Simulation summary

ScInAl2O6 [R3], neutral In vacancy, 40-atom cell, from the pure elements
functional: DFT (PBE)
remark: doubtful: it includes the strain energy of another functional's geometry
ΔEf: 7.42 eV

(111) bcc tungsten surface, 3.6 Å film
functional: DFT (PBE)
electron work function: 4.16 eV
experiment: work function 4.38 eV (single crystal, (111) face, Richardson plot slope, thermionic emission)

Sb4S3SeTe2, neutral Te antisite on the Sb site (site 1 of 4) in a sheet, 20-atom cell
functional: DFT (PBEsol)
vertical distance between the top and bottom atoms: 6.967 angstrom
average outward relaxation of the first-neighbor shell around the defect: 0.053 angstrom
maximum atomic displacement in the host lattice: 0.261 angstrom

zinc-blende InP [F-43m], (110) surface, 8.3 Å film
functional: DFT (PBEsol)
theoretical direct gap Eg,dir: 1.262 eV
experiment: bulk InP (F-43m): band gap 1.35 eV (300 K)

Al2SeS, atomically thin sheet
functional: revPBE+D3(BJ)
theoretical max. energy gap near EF: 2.117 eV
theoretical energy separation between the highest filled and lowest empty states: 2.117 eV

zinc germanium nitride [No. 14]
functional: MACE-MPA-0 (machine-learned potential)
V/N: 12.4 Å³/atom
experiment: ZnGeN2 (Pna21): volume 11.40 Å³/atom (diffraction)

FeSe, As substituting for Se in a sheet, 25% As
functional: DFT (PBEsol)
DOS spin polarization near EF: -33.10 %

YNi2Ge2 [I4/mmm], neutral Y vacancy, 25-atom cell, from the pure elements
functional: r2SCAN meta-GGA
remark: doubtful: it includes the strain energy of another functional's geometry
ΔEf: 4.57 eV

Ge3SiO8 [No. 71], neutral Si antisite on the Ge site (site 2 of 2), 36-atom cell
functional: DFT (PBE)
average outward relaxation of the first-neighbor shell around the defect: -0.074 angstrom
maximum atomic displacement in the host lattice: 0.092 angstrom

Y2ScInN4 [I-4m2], Pb substituting for In, 1 in 4
functional: DFT (PBEsol)
theoretical energy separation between the highest filled and lowest empty states: 0.000 eV

TiZrCN [No. 160], B incorporated on the N sublattice (next to 6 Ti), 25% B
functional: r2SCAN meta-GGA
a: 3.201 angstrom
unit-cell edge length c: 31.20 angstrom
mean dopant-site bond length (CN = 6): 2.262 angstrom
per-atom volume change ΔV/V0: 2.298 %

(100) LiBGeO4 surface [No. 82], 4.6 Å film
functional: DFT (PBE)
electron affinity: 3.14 eV

MgAl2Si2 [P-3m1], (11-20) surface, 6.1 Å film
functional: DFT (PBEsol)
DOS within ~0.2 eV of EF: 0.328 states/eV per atom

anhydrite (calcium sulfate) [No. 63], (001) surface, 14.0 Å film
functional: HSE06 hybrid DFT
electron affinity: 1.13 eV

delta3-molybdenum mononitride
functional: DFT-LDA
DOS within ~0.4 eV of EF: 0.404 states/eV per atom

gamma-brass Cu5Zn8, neutral Cu antisite on the Zn site (11-fold site), 26-atom cell, Zn-rich
functional: DFT (PBEsol)
remark: doubtful: it includes the strain energy of another functional's geometry
ΔEf: 0.58 eV

(001) tetragonal lithium indium oxide surface, 9.5 Å film
functional: DFT (PBE)
VBM depth below vacuum: 5.22 eV

rubidium molybdenum silver chloride (Rb2MoAgCl6) [No. 225], neutral Mo antisite on the Cl site, 30-atom cell
functional: DFT (PBEsol)
remark: doubtful
average outward relaxation of the first-neighbor shell around the defect: -0.107 angstrom
maximum atomic displacement in the host lattice: 0.383 angstrom

(010) AlBN2 surface [No. 8], 8.1 Å film
functional: DFT (PBEsol)
average nearest-neighbor distance ⟨dNN⟩: 1.566 angstrom
separation of the film's two opposite outermost atomic planes: 7.016 angstrom
shortest nearest-neighbor distance: 1.438 angstrom

Au3Y3Se4S2 [No. 146]
functional: WC
V/N: 25.4 Å³/atom

gallium aluminum arsenide (GaAl4As5) [No. 8], (010) surface, 6.0 Å film
functional: optB88-vdW
VBM depth below vacuum: 5.52 eV

ZrTi2N3 [I4/mmm], (110) surface, 4.4 Å film
functional: PET-MAD-S 1.6 (machine-learned potential)
E_surf: 1.51 J m-2

Li-Rh-Al compound LiRhAl2 [No. 225], Si incorporated on the Al sublattice, 1 in 16
functional: PET-OMat-S (machine-learned potential)
substitution energy E_sub: 0.24 eV

MnSb, (11-20) film, about 8 Å thick, with Pt for the outermost Mn
functional: r2SCAN meta-GGA
remark: doubtful
electron work function: 4.98 eV